Simulation summary

Task: estimate the WC result for a nanosheet of ZnSnS₂.
Answer: calculated widest gap near the Fermi level 1.660 eV and calculated gap between filled and empty levels 1.660 eV

Task: estimate the GGA-PBE result for a neutral missing nitrogen atom (VN) (next to 3 Ge and 1 Sn) in SnGe₃Si₂N₈ (No. 160) (calculated in a cell of 28 atoms).
Answer: calculated widest gap near the Fermi level 1.467 eV and calculated gap between filled and empty levels 0.000 eV

Q: What does r²SCAN give for a neutral Li interstitial in alpha-cristobalite-like CO2 (P41212) (24-atom cell)?
A: The calculated widest gap near the Fermi level is 2.962 eV and the calculated gap between filled and empty levels is 0.026 eV.

Task: estimate the GGA-PBEsol result for a neutral missing fluorine atom (VF) (3-fold site) in CaF₂ (No. 62) (calculated in a cell of 24 atoms).
Answer: calculated widest gap near the Fermi level 5.427 eV and calculated gap between filled and empty levels 0.850 eV
Experiment gives undoped CaF2 (Fm-3m) a band gap of 12.5 eV.

Task: estimate the r²SCAN result for Al₂GaN₃ (No. 47).
Answer: calculated widest gap near the Fermi level 2.603 eV and calculated gap between filled and empty levels 2.603 eV
Experiment gives Al2GaN3 (alloy, P63mc) a band gap of 4.87 eV (film, optical transmittance and reflectance).

Task: estimate the LDA result for a copper substitutional on zinc (CuZn) (site 3 of 5) in Zn₅CdSe₅Te (No. 8) (20% Cu doping).
Answer: calculated widest gap near the Fermi level 0.759 eV and calculated gap between filled and empty levels 0.000 eV

Task: estimate the GGA-PBE result for a neutral interstitial lithium atom (Liᵢ) in GeSi₃O₈ (No. 65) (calculated in a cell of 24 atoms).
Answer: calculated widest gap near the Fermi level 3.418 eV and calculated gap between filled and empty levels 0.000 eV

Task: estimate the revPBE+D3(BJ) result for Ge3SiO8 (Cmmm).
Answer: calculated widest gap near the Fermi level 1.690 eV and calculated gap between filled and empty levels 1.690 eV

Task: estimate the HSE06@PBE result for a neutral missing sulfur atom (VS) in Sn₂SSe₃ (No. 156) (calculated in a cell of 24 atoms).
Answer: calculated widest gap near the Fermi level 0.860 eV and calculated gap between filled and empty levels 0.860 eV

Task: estimate the GGA-PBEsol result for PbMgO₃ (No. 161).
Answer: calculated widest gap near the Fermi level 3.073 eV and calculated gap between filled and empty levels 0.996 eV

Q: What does GGA-PBE give for a neutral H interstitial in GaAl7N8 (Pmm2) (32-atom cell)?
A: The calculated widest gap near the Fermi level is 3.195 eV and the calculated gap between filled and empty levels is 0.000 eV.

Q: What does WC give for Sn₂SO₃ (No. 166)?
A: The calculated widest gap near the Fermi level is 1.840 eV and the calculated gap between filled and empty levels is 1.840 eV.

Q: What does r²SCAN give for a magnesium substitutional on indium (MgIn) (site 1 of 5) in AlIn₅P₃As₃ (No. 156) (on 1 of 15 sublattice sites)?
A: The calculated widest gap near the Fermi level is 0.967 eV and the calculated gap between filled and empty levels is 0.000 eV.

Q: What does LDA give for Sc₄GaYN₆ (No. 10)?
A: The calculated widest gap near the Fermi level is 0.218 eV and the calculated gap between filled and empty levels is 0.218 eV.

Task: estimate the HSE result for a sulfur substitutional on selenium (SSe) in 2H-WSe₂ (No. 194) (on 1 of 16 sublattice sites).
Answer: calculated widest gap near the Fermi level 1.405 eV and calculated gap between filled and empty levels 1.405 eV
Experiment gives undoped WSe2 (layer-type, P63/mmc) a band gap of 1.2 eV.

Q: What does LDA give for a neutral missing selenium atom (VSe) (site 6 of 7) in Ga₄SnSe₇ (No. 7) (calculated in a cell of 24 atoms)?
A: The calculated widest gap near the Fermi level is 0.350 eV and the calculated gap between filled and empty levels is 0.350 eV.
Measurements on undoped Ga4SnSe7 (Pc) find a band gap of 2.55 eV.